In the lab, CaZnSi2O6 (C2/c) shows a volume of 11.10 Å³/atom (298 K, diffraction). r2SCAN+rVV10 predicts that petedunnite (CaZnSi2O6) has a volume of 11 Å³ per atom.
rev-vdW-DF2 predicts that trigonal Zr2BBr2 (P-3m1, #164) has a net magnetic moment of 0.0 μB per atom.
PET-MAD, by classical dynamics at 300 K gives orthorhombic MgNiAs (Pnma, #62) (temperature: 1200) a linear thermal expansion at 300 K in dynamics under a universal potential of 21.7 10⁻⁶/K.
r2SCAN, of the electrons alone, at long wavelengths predicts that orthorhombic BaZrB2O6 (Pmn21, #31) has a refractive index of 1.805 and a birefringence of 0.083.
r²SCAN gives rhombohedral Li4ReRhSi2 (R3m, #160) a formation energy of -0.4 eV per atom.
r2SCAN+rVV10 gives tetragonal CaInN (P4/nmm, #129) a width of the hyperbolic range of photon energy of 1.47 eV, a chroma C* of 8, a lightness L* of 67, a redness a* of -1, a yellowness b* of 8 and a least plasma energy over polarisations of 1.32 eV.
r²SCAN gives rhombohedral Na2ZnGaH2 (R3m, #160) a formation energy of -0.1 eV per atom.
r²SCAN predicts that hexagonal LiH (P63/mmc, #194) has a calculated band gap of 4.9 eV.
GGA-PBEsol predicts that rock-salt LaSe (Fm-3m, #225) has a mean linear thermal expansion at 300 K in the full quasi-harmonic approximation by PBEsol of 10.7 10⁻⁶/K and a share of the other modes' expansion at 300 K that stiffening modes cancel, by PBEsol of 2 %.
r²SCAN predicts that 3R-AgScO2 has a density-of-states mass of the electrons of 0.79 mₑ, an electron mass in the lightest direction of 0.31 mₑ, an electron mass in the heaviest direction of 1.33 mₑ, an electrons' distance to the next band at their edge of 2.15 eV, a density-of-states mass of the holes of 4.05 mₑ and a hole mass in the lightest direction of 0.82 mₑ.
Experimentally, K0.5Bi0.5TiO3 (alloy, P4mm) has an optical gap of 3.01 eV (ceramic, direct, (αhν)^2 plot, UV-visible Tauc plot). HSE predicts that KBiTi2O6 (C2/m) has a calculated band gap of 3.4 eV.
r2SCAN, for one domain at 0 K gives hexagonal NaSnF3 (P63mc, #186) a size of the longitudinal piezoelectric coefficient d along c of 12.5 pC/N.
r²SCAN predicts that tetragonal ZrSiS (I4/mmm, #139) has a formation energy of -1.3 eV per atom.
r2SCAN+rVV10 gives tetragonal CaTe3 (I4/mmm, #139) a volume of 32 Å³ per atom.
PBEsol, from the optical spectrum gives trigonal MgZr2CF4 (P-3m1, #164) (wavelength: 1550, thickness: 10) a plasma energy of the free electrons of 3.61 eV.
r²SCAN gives tetragonal ScSbO4 (I41md, #109) a mean electron effective mass of 0.38 electron masses.